Simulation summary

compound  symmetry  case  functional  remark  result  measured
In5As3Se3  Cm  (010) surface  r2SCAN  -  ionization potential 5.77 eV  -
rhombohedral K₄SrI₆  R3̄c, rhombohedral  (011̄2) slab  r2SCAN+rVV10  perhaps lowered by a distortion  surface energy 0.20 J/m²  -
W4Mo5  I4/mmm  (110) surface  the study of adsorption in HSE06 (starting from r2SCAN's structures)  -  adsorption energy of N by HSE06 -2.23 eV; adsorption energy of O by HSE06 -1.68 eV; adsorption energy of N less that of O by HSE06 -0.546 eV  -
Ca7Mg4PdO12  P3m1  -  PBE0  -  volume 12.0 Å³ per atom  -
CsCdInF6  Imma  -  r2SCAN  -  formation energy -2.77 eV per atom  -
RaPtSi3  I4mm  (110) surface  r2SCAN  -  surface energy 0.77 J/m²  -
triclinic Ag₂W₂O₇ (silver ditungstate)  P1̄, triclinic  -  r2SCAN+rVV10  -  volume 13.3 Å³ per atom  volume 13.88 Å³/atom (diffraction)
trigonal Ca₇Mg₄PtO₁₂  P3m1, trigonal  -  PBE0  -  largest atomic moment 1.25 μB; magnetisation 0.00 T; lead of parallel spins over the best other order -2 meV per magnetic atom  -
cubic HoPt₇  Fm3̄m, cubic  (211) slab  r2SCAN  -  surface energy 1.77 J/m²  -
tetragonal Y₁₀Tl₄C₃  I4/mmm, tetragonal  -  r2SCAN  -  formation energy -0.57 eV per atom  -
CaCo3Si2  Imma  (101) surface  r2SCAN  -  work function 4.04 eV  -
cubic Zr₃GeTe₃  I4₁32, cubic  -  r2SCAN+rVV10  -  bulk modulus 69 GPa  -
trigonal Pt₂Bi₃Te  P3̄m1, trigonal  (0001) slab  r2SCAN  -  adsorption energy of H by r2SCAN 0.54 eV; adsorption energy of O by r2SCAN 1.59 eV; adsorption energy of H less that of O by r2SCAN -1.05 eV  -
chalcopyrite lithium indium diselenide  -  (211) slab  r2SCAN+rVV10  -  surface energy 0.68 J/m²  -
Na2CuAlP2  Ibam  -  r2SCAN+rVV10  -  volume 17.8 Å³ per atom  -
orthorhombic KLaSiO₄  Pnma, orthorhombic  -  r2SCAN  -  volume 13.9 Å³ per atom  -
trigonal Bi₂Sn₂S₅  P3̄m1, trigonal  -  r2SCAN+rVV10  -  bulk modulus 41 GPa  -
tetragonal NaAg₄F₅  I4/m, tetragonal  -  DD-RSH-CAM with spin-orbit coupling  -  calculated excess of the least direct gap over the band gap by DD-RSH-CAM 0.04 eV  -
NbRh7  Fm-3m  -  r2SCAN  -  bulk modulus 275 GPa  -
monoclinic Sr₂SmBiO₆  P2₁/c, monoclinic  -  HSE06  -  density 6.89 g/cm³; energy above competing phases -31 meV/atom  -
Th(TeO3)2  P21/c  -  r2SCAN  -  density 6.61 g/cm³; energy above competing phases -32 meV/atom; cohesive energy 5.19 eV/atom  Th(TeO3)2 (cubic): density 5.95 g/cm³ (X-ray density, powder X-ray diffraction)
monoclinic Ba₂PtSb₂  C2/m, monoclinic  (001) slab  r2SCAN+rVV10  -  surface energy 0.52 J/m²  -
CoMn2O3  P-3m1  -  r2SCAN+U  -  net magnetic moment 0.00 μB per atom  -
zircon scandium vanadate  -  -  HSE06  -  calculated band gap 4.17 eV  optical gap 3.49 eV (77 K, lowest band of the luminescence excitation spectrum)
Sc3Ni2  P-1  -  r2SCAN  -  formation energy -0.35 eV per atom  -
triclinic Y₈GaAl₇O₂₄  P1̄, triclinic  -  r2SCAN  -  bulk modulus 209 GPa  -
tetragonal Y₂Rh₈BeGe₁₂  P4̄2m, tetragonal  spin-restricted  r2SCAN  -  volume 17.5 Å³ per atom  -
Th2Zn17  R-3m  -  r2SCAN  -  density 8.63 g/cm³; energy above competing phases -21 meV/atom; cohesive energy 2.20 eV/atom; states at Fermi level 0.21 per eV per atom  -
orthorhombic TaIr  Pmma, orthorhombic  (100) slab  the study of adsorption in BEEF-vdW (on RPBE's structures)  -  spread of the adsorption energy of H over BEEF-vdW's ensemble 0.10 eV  -
Cs8AgCu16V7Se32  P1  (100) surface  r2SCAN+rVV10  -  surface energy 0.42 J/m²  -
triclinic K₃BiO₄  P1̄, triclinic  (011̄) slab  r2SCAN  -  ionization potential 4.13 eV  -
monoclinic Hf₂TiN₂  C2/m, monoclinic  V_N⁰  r2SCAN  -  change of the net moment by a vacancy 1 μB  -